DFT results

Task: estimate the r2SCAN+rVV10 result for rhombohedral Sb4Te2Se [R-3m].
Answer: volume 31.0 Å³/atom

Q: What does r2SCAN+rVV10 give for BaThAl [R-3m]?
A: The volume is 38.2 Å³/atom.

Task: estimate the r2SCAN+rVV10 result for orthorhombic CuGaHfS3 (copper gallium hafnium sulfide) [Cmcm].
Answer: volume 19.2 Å³/atom

Task: estimate the r2SCAN result for cubic TlTaO3 (thallium tantalum oxide) [Pm-3m].
Answer: volume 13.2 Å³/atom

Q: What does PBEsol give for tetragonal TiVAl2 intermetallic [I4/mmm]?
A: The volume is 14.8 Å³/atom.

Q: What does r2SCAN give for cubic CaYPd6B (calcium yttrium palladium boride) [F-43m]?
A: The volume is 16.0 Å³/atom.

Q: What does HSE06 give for CaSc7V7O28(SO4) [Fmm2]?
A: The volume is 11.8 Å³/atom.

Measurements on Cu2WO4 (P1) find a volume of 12.58 Å³/atom (diffraction).
Task: estimate the r2SCAN result for Cu2WO4 [Cmc21].
Answer: volume 13.0 Å³/atom

Task: estimate the r2SCAN result for La4Pt6O19 [Pn-3].
Answer: volume 13.5 Å³/atom

Q: What does r2SCAN give for adelite CaMg(AsO4)(OH)?
A: The volume is 11.0 Å³/atom.

Task: estimate the r2SCAN result for Cu3Au-type Mn3Ge.
Answer: volume 13.8 Å³/atom

Task: estimate the r2SCAN result for tetragonal Ti15Ga5Sn4 intermetallic [I4/mcm].
Answer: volume 17.4 Å³/atom

Q: What does r2SCAN+rVV10 give for hexagonal TlHf4Te5 (thallium hafnium telluride) [P-6m2]?
A: The volume is 25.4 Å³/atom.

Task: estimate the r2SCAN result for monoclinic CaMg3Ni2H8 (calcium magnesium nickel hydride) [P21].
Answer: volume 10.2 Å³/atom

Task: estimate the r2SCAN result for Ta7Nb12N20 [R-3m].
Answer: volume 10.8 Å³/atom

When Nb3Ir (Pm-3n) is measured, the volume is 16.92 Å³/atom (diffraction).
Q: What does r2SCAN give for tetragonal Nb3Ir intermetallic [P4/mmm]?
A: The volume is 17.0 Å³/atom.

Task: estimate the r2SCAN result for tetragonal Ba5Hf4TaN10 (barium hafnium tantalum nitride) [P4/n].
Answer: volume 17.7 Å³/atom

Task: estimate the r2SCAN result for tetragonal Hf4GaGe (hafnium gallium germanide) [I422].
Answer: volume 19.3 Å³/atom

Q: What does r2SCAN give for rhombohedral MgAl2HfN4 (magnesium aluminum hafnium nitride) [R-3m]?
A: The volume is 11.1 Å³/atom.

Q: What does rev-vdW-DF2 give for triclinic TiSi7As8S8 [P1]?
A: The volume is 23.2 Å³/atom.

Q: What does r2SCAN+rVV10 give for tetragonal Li5SbTe [P4/mmm]?
A: The volume is 19.7 Å³/atom.

Task: estimate the r2SCAN result for PbNd6Ge2S14 [P3].
Answer: volume 23.4 Å³/atom

Q: What does r2SCAN+U give for tetragonal Y4Cu2O9 (yttrium copper oxide) [P-421c]?
A: The volume is 12.6 Å³/atom.

Task: estimate the r2SCAN result for rhombohedral LuZr2TaPbC3 [R-3m].
Answer: volume 15.5 Å³/atom